Computed values

nickelous oxide (NiO) (I4/mmm, tetragonal)
functional: LDA+U+SOC
largest spin moment on one atom: 1.783 μB
largest orbital moment on one atom, in size: 0.274 μB
measured: NiO (rhombohedrally distorted rocksalt, antiferromagnetic, Fm-3m): ordered moment = 1.9 μB (for Ni, 7.7 K, neutron powder diffraction)

SrMgCuF8 (Cm, monoclinic)
functional: r2SCAN meta-GGA
remark: doubtful: it includes the strain energy of another functional's geometry
formation energy: -2.7 eV per atom